Crystal; Space group; experimental value; Functional; Remark; Heat of formation [eV/atom]
CaNb₂O₆; R3, rhombohedral; CaNb2O6 (Pbcn): formation enthalpy -2664 kJ/mol (powder, 298.15 K); PBEsol; -; -2.9
CoNiSi4; P4/mmm; -; LDA; -; -0.6
NaTi₂Ni₆O₁₃; R-3, rhombohedral; -; PBE+U; -; -1.7
ScN; P6₃/mmc, hexagonal; ScN (Fm-3m): formation enthalpy -313.8 kJ/mol (298.15 K); PBEsol; -; -1.7
AlB₂As₃; Fmm2, orthorhombic; -; PET-MAD-S 1.6 (machine-learned potential); doubtful: it includes the strain energy of another functional's geometry; 0.3
ZnCdSn₂O₆; R3, rhombohedral; -; PBE+D3(BJ); doubtful: it includes the strain energy of another functional's geometry; -1.5
ZrSiO4; P21; ZrSiO4 (zircon, I41/amd): formation enthalpy -2033.4 kJ/mol, or -3.5125 eV/atom (298 K); MACE-MPA-0 (machine-learned potential); -; -3.0
α-PbSnF4; P4/nmm; -; r2SCAN+rVV10; -; -2.5
ZnSnSe₂; Imma, orthorhombic; -; rev-vdW-DF2; -; -0.2
CaNdV₂O₅; P4/mmm, tetragonal; -; PBEsol; -; -2.7
HgZrN₂; R-3m, rhombohedral; -; vdW-DF-cx; -; -0.5
W2TiMoO8; Cm; -; revTPSS; doubtful: it includes the strain energy of another functional's geometry; -2.0
Ru₂VN₃; P-6, hexagonal; -; optB88-vdW; doubtful: it includes the strain energy of another functional's geometry; -0.2
VSiC2; P3m1; -; PBE; -; 0.0
V₁₁ReB₈; P2/m, monoclinic; -; PBE; -; -0.7
In₂Ga₃AlSb₆; Cm, monoclinic; -; SevenNet-l3i5 (machine-learned potential); -; -0.1